Simulation summary

We ran HSE06 hybrid DFT on ScRhAu4 intermetallic (#12) (remark: doubtful: it includes the strain energy of another functional's geometry) and found that its energy of formation is -0.41 eV/atom.

Measurements on BaZrO3 (Pm-3m) find a band gap of 4.97 eV (powder, 295 K, diffuse reflectance). When cubic BaZrO3 (#221) is calculated with PBE0, the calculated band gap is 5.45 eV.

When VN2S6 (#146) is calculated with SOGGA11, the calculated band gap is 0.00 eV.

We ran optB88-vdW on GaAl3P3Sb (#25) (remark: doubtful) and found that its hole mass (harmonic mean over directions) is 0.377 m_e.

When NaBaSF (#129) is calculated with N12, the mean electron mass is 0.41 m_e.

When Cu3PS4 (Pmn21) (-1.6% biaxial strain in the (001) plane) is calculated with GGA-PBEsol, the calculated smallest direct gap is 1.198 eV.

When AgGeBi (P3m1) (on the lattice of AuGeBi) is calculated with HSE06 hybrid DFT, the density of states within about 0.2 eV of the Fermi level is 0.346 states/eV per atom and the mean Fermi velocity is 9.224 10⁵ m/s.

We ran HISS on zinc thallium tin phosphide (ZnTl2SnP4) (#121) and found that its calculated smallest direct gap is 1.050 eV.

When SrMgAg2AlIn (C2/m) is calculated with PET-MAD-S 1.6 (machine-learned potential), the transverse speed of sound in a polycrystal is 2.068 km/s and the elastic Debye temperature is 240.0 K.

We ran rVV10 on zinc thorium bromide (ZnThBr6) (#12) and found that its lowest optical phonon at the zone centre (negative if imaginary) is 40.97 cm⁻¹.

We ran GGA-PBEsol on hafnium tantalum phosphide (Hf3TaP4) (#156) and found that its density of states within about 0.2 eV of the Fermi level is 0.327 states/eV per atom, its shear modulus (Hill average) is 96.73 GPa, its Young's modulus (Hill average) is 242.8 GPa, its elastic constant C11 is 250.4 GPa, its elastic constant C12 is 107.8 GPa and its elastic constant C13 is 124.0 GPa.

When potassium sodium lead oxide (K2Na2PbO4) (#12) is calculated with GGA-PBEsol, the elastic Debye temperature is 315.2 K.

We ran SevenNet-l3i5 (machine-learned potential) on LaPdAgGa2 intermetallic (#119) and found that its lowest optical phonon at the zone centre (negative if imaginary) is 59.17 cm⁻¹.

When hafnium nickel silicide (HfNi2Si2) (#139) is calculated with r2SCAN meta-GGA, the lowest optical phonon at the zone centre (negative if imaginary) is 139.1 cm⁻¹.

We ran r2SCAN meta-GGA on AlB2-type TiB2 (P6/mmm) (-2.25% uniaxial strain along [11-20], other dimensions held) and found that its lowest optical phonon at the zone centre (negative if imaginary) is 521.1 cm⁻¹.

When yttrium silver silicide (YAg2Si2) (#139) is calculated with GGA-PBEsol, the energy of formation is -0.49 eV/atom.